Compound, Symmetry, Case, Theory, Remark, Result, expt.
Al4B4N4As3P, P-6m2, -, PBE+D3(BJ), doubtful, G_H 48.40 GPa; Young's modulus (Voigt–Reuss–Hill average) 120.9 GPa; c11 417.2 GPa; c12 151.6 GPa; c13 1.63 GPa; c33 32.51 GPa, -
half-Heusler PtScSb, -, -, GGA-PBEsol, -, conduction-band effective mass 1.14 m_0, -
Sr5Si2Se, P4/mmm, "point defect V(Si)^{×}, 32-site supercell", AM05, -, N(E) within ~0.4 eV of E_F 0.515 states/eV per atom, -
MgSr2B2O6(100) surface, C2/m, 3.9 Å thick, PBE0@PBE, -, calculated smallest direct gap 4.888 eV, "bulk MgSr2B2O6 (C2/m): optical gap = 7.21 eV (single crystal, UV cut-off edge in transmission)"
ordered In0.5Al0.5N(11-20) surface, P3m1, 6.7 Å thick, HSE06@PBE, -, calculated smallest direct gap 2.073 eV, "In0.5Al0.5N (alloy, wurtzite, P63mc): optical gap = 2.56 eV (film, sputtered on sapphire, degenerate n-type 10^20-10^21 cm-3, Burstein-Moss shifted)"
NaScO2, R-3m, "Pb substituting for Na, under +4.5% of biaxial strain in the (0001) plane, 1 in 7", GGA-PBEsol, -, substitution energy E_sub 3.95 eV, -
NiTi2, Fm-3m, "neutral Ti-on-Ni antisite, 24-atom cell, Ti-rich", PET-OMat-S (machine-learned potential), -, formation enthalpy 2.86 eV, -
MoWS2Se2, Cm, "2D sheet, 2 monolayers", PBE0@PBE, doubtful, ionization potential 5.73 eV, -
TiZrHfSe6, R3, -, PBE+D3(BJ), doubtful, N(E) within ~0.2 eV of E_F 0.154 states/eV per atom, -
MgMnS3, R-3, "Cr substituting for Mn, 1 in 6", GGA-PBEsol, "doubtful: the moment doesn't fit the electron count, so bands are partly filled on this k-mesh", net spin magnetic moment per cell 0.889 μB; max. atomic spin moment m_s 2.555 μB, -
Zr2TiN3, I4/mmm, -, GGA-PBEsol, -, N(E) within ~0.4 eV of E_F 0.386 states/eV per atom, -
SnGeSi4N8, Pm, "point defect V(N)^{×} (site 1 of 8), 28-site supercell", GGA-PBE, -, calculated largest gap near E_F 0.830 eV; calculated energy gap between occupied and unoccupied states 0.079 eV, -
CsCl-type MgAu, -, -, GGA-PBE, -, length of lattice vector a 3.302 Å, a = 3.266 Å (CsCl type (B2))
MoPt2-type Pt2V(001) surface, -, 4.2 Å thick, r²SCAN+rVV10, -, N(E) within ~0.2 eV of E_F 1.656 states/eV per atom, -
HgAg2Sr(001) surface, Cmcm, 3.8 Å thick, RPBE, doubtful: it includes the strain energy of another functional's geometry, surface energy σ 0.70 J m⁻², -
MoTiTa2C2, P3m1, -, r²SCAN, -, N(E) within ~0.4 eV of E_F 0.483 states/eV per atom, -
VTiSi2(010) surface, Cmmm, 6.3 Å thick, GGA-PBEsol, -, calculated electronic band gap 0.00 eV, -
cinnabar-type CdTe, -, "point defect As(Te), 1/12 substitution", GGA-PBE, -, length of lattice vector a 4.610 Å; unit-cell parameter c 10.29 Å; average nearest-neighbor distance at the 4-coordinate dopant site 2.644 Å; relative change in volume per atom -1.956 %, -
B20 PtAl, P213, -, MS2, doubtful: it includes the strain energy of another functional's geometry, formation energy per atom -1.03 eV per atom, formation enthalpy = -199.9 kJ/mol (quoted from the de Boer and Pretorius compilations)
Y2AsBr3, P4/mmm, "Sn substituting for As, 1 in 4", GGA-PBEsol, -, substitution energy E_sub 1.10 eV, -
Ti4CN3, P4/mmm, -, GGA-PBEsol, -, bulk modulus B 291 GPa, -
CrAgS2, R3m, "point defect V(Ag)^{×}, 28-site supercell", GGA-PBEsol, -, net spin magnetic moment per cell 20 μB; max. atomic spin moment m_s 2.554 μB, -
CoThSi3, I4mm, -, r²SCAN, -, N(E) within ~0.4 eV of E_F 0.328 states/eV per atom, -
InSc2Y2N5, C2/m, "point defect Sc(Y)^{×}, 30-atom cell, μ_i = μ_i(pure element)", LDA, doubtful: it includes the strain energy of another functional's geometry, formation enthalpy -0.19 eV, -